Computed values

Crystal & Space group & Case & Theory & Remark & Result & lab value \\
\hline
CoRu & R$\bar{3}$m & - & WC & not the ground state & total magnetic moment per atom 0.42 μB/atom & - \\
3C-silicon carbide & - & +2% uniaxial strain along [110] & PET-MAD-S 1.6 (machine-learned potential) & - & atomic volume 10.5 Å³/atom & unstrained SiC (F-43m): volume 10.35 Å³/atom (diffraction) \\